First-principles data

According to GW (G0W0 from PBE), InBN2 [P3m1] has a theoretical smallest direct gap of 1.577 eV.
According to LDA, WMoSe3Te [P3m1] (remark: doubtful: it includes the strain energy of another functional's geometry) has a formation energy of -0.54 eV/atom.
At the PBE level, HfTi3O8 [C2/m] (+0.8% uniaxial strain parallel to [001]) (remark: doubtful) shows an electron effective mass of 0.97 m_e.
At the PET-OMat-S (machine-learned potential) level, TaNbV2N4 [Pmm2] shows a shear modulus (Hill average) of 223.7 GPa and a Young's modulus (Hill average) of 547.4 GPa.
At the BLYP level, rock-salt scandium nitride [Fm-3m] shows a bulk modulus of 184 GPa. Experiment gives it a bulk modulus of 221 GPa (powder, synchrotron XRD in a diamond anvil cell to 53.9 GPa).
At the PBE level, hexagonal close-packed aluminum shows a density of states within about 0.2 eV of the Fermi level of 0.413 states/eV per atom, a mean Fermi velocity of 15.13 10⁵ m/s, a shear modulus (Hill average) of 20.64 GPa, a Young's modulus (Hill average) of 56.75 GPa, an elastic constant C11 of 114.9 GPa and an elastic constant C12 of 59.23 GPa. In the lab, Al (fcc, Fm-3m) shows a shear modulus of 25 GPa (298 K) and a Young's modulus of 70 GPa.
At the PBE+D3(BJ) level, Sn4S5Se3 [P3m1] shows a volume of 22.7 Å³/atom.
According to PBEsol, TaNbN2 [P-6m2] (-3.6% biaxial strain in the (0001) plane) has a density of states within about 0.2 eV of the Fermi level of 0.061 states/eV per atom, an energy relative to the unstrained cell of 75.82 meV/atom and a mean in-plane stress, positive in tension of -33.16 GPa.
According to SevenNet-l3i5 (machine-learned potential), InAlO3 [R32] has a shear modulus (Hill average) of 83.84 GPa, a Young's modulus (Hill average) of 219.2 GPa, an elastic constant C11 of 333.6 GPa, an elastic constant C12 of 165.8 GPa, an elastic constant C13 of 111.8 GPa and an elastic constant C33 of 277.3 GPa.
According to rigid-ion Morse (force field), rock-salt calcium oxide [Fm-3m] has a shear modulus (Hill average) of 65.91 GPa, a Young's modulus (Hill average) of 167.2 GPa, an elastic constant C11 of 269.2 GPa, an elastic constant C12 of 45.59 GPa and an elastic constant C44 of 45.59 GPa. In experiments on CaO (Fm-3m), the shear modulus is 81.2 GPa (lime, 298 K, isotropic average), the Young's modulus is 200 GPa (ceramic), the C11 is 224 GPa (cubic), the C12 is 57.81 GPa (rock salt, 298 K, sound velocities) and the C44 is 80.6 GPa (298 K, quoted from Dragoo and Spain).
At the LDA level, NaBaTiBiO6 [F-43m] shows a volume of 12.8 Å³/atom.
At the PBEsol level, K5NaSe3 [P-62m] (remark: without LO-TO splitting) shows a highest zone-center phonon of 241 cm-1.
According to PBE, Hf3Si3N8 [R-3m] has a volume of 11.0 Å³/atom.
According to PBEsol, RuCoSi4 [R-3m] (pressurized to 2 GPa) has a density of states within about 0.2 eV of the Fermi level of 0.354 states/eV per atom.
According to HSE06@PBE, Cs2AgYCl6 [Fm-3m] (+3% uniaxial strain parallel to [001]) has a theoretical band gap of 5.29 eV.
At the r2SCAN level, Mg2Cd2SeTe3 [Fmm2] shows a volume of 32.6 Å³/atom.
At the PBEsol level, magnesium titanate [R3m] shows a hole mass (harmonic mean over directions) of 1.458 m_e.
According to PBEsol, CsFeS2 [Immm] (+0.5% uniaxial strain parallel to [010]) has a theoretical smallest direct gap of 1.058 eV.
At the PBEsol level, ZrVSi2 [Pmmm] (cell parameters taken from ZrHfSi2) shows a density of states within about 0.2 eV of the Fermi level of 0.834 states/eV per atom and a mean Fermi velocity of 3.454 10⁵ m/s.
According to MACE-MPA-0 (machine-learned potential), CuZn4 [C2/m] has a shear modulus (Hill average) of 32.73 GPa and a Young's modulus (Hill average) of 86.43 GPa.
At the r2SCAN level, TaWNb [Amm2] shows a volume of 17.2 Å³/atom.
At the EAM (force field) level, Pt2CuAl [P4/mmm] (biaxially strained by -0.5% in the (100) plane) shows a volume of 13.9 Å³/atom.
According to PBEsol, MnPt3 [Pm-3m] (cell parameters taken from MnCo3) has a density of states within about 0.2 eV of the Fermi level of 1.062 states/eV per atom and a largest spin moment on one atom of 0.000 μB. Measurements on unstrained MnPt3 (Cu3Au type, Pm-3m) find an ordered moment of 3.6 μB (for Mn, 77 K, atomically ordered).
At the PBEsol level, B3PAsSb [P3m1] shows an electron effective mass of 0.31 m_e.